Simulation summary

In<sub>2</sub>BP<sub>3</sub>O<sub>12</sub> (#176) | BEEF-vdW | heat of formation: -2.09 eV/atom
EuCdGeS4 (Ama2) | AM05 (remark: in its own antiferromagnetic order) | magnetization M: 0.00 Bohr magnetons per atom
zinc-blende ZnSe (#216) | r2SCANh (remark: without LO-TO splitting) | highest Γ-point phonon frequency: 205 cm-1 [measured: highest zone-centre phonon = 205 cm⁻¹ (zinc blende, powder, 300 K, Raman scattering)]
chalcopyrite zinc germanium diphosphide (#122), geometry optimized at the r²SCAN-D4 level | DFT-r2SCAN (remark: of the electrons alone, at long wavelengths) | refr. index: 3.24 | birefringence δ: 0.0379 [measured: refractive index = 3.14 (at 2300 nm), size of the birefringence = 0.0397 (long-wavelength infrared)]
B2 CoHf (#221) | r2SCANh | volume per atom: 16.2 A^3/atom [measured: volume = 15.84 Å³/atom (diffraction)]
spinel zinc chromite, lattice parameters and atomic positions from r2SCAN+U | B3LYP | calculated direct band gap: 4.73 eV
weissbergite (thallium antimony disulfide) | DFT-PBE | a: 6.339 Å | b-axis lattice constant: 6.974 Å | c lattice constant: 11.953 Å | α: 104.71 deg | unit-cell angle β: 96.53 deg | interaxial angle gamma: 109.10 deg [measured: a = 6.123, b = 6.293, c = 11.838 Å (on the paper's own axes)]
magnesium dibromide (#164) | DFT-r2SCAN | heat of formation: -1.72 eV/atom [measured: formation enthalpy = -524.3 kJ/mol (hexagonal, 298 K)]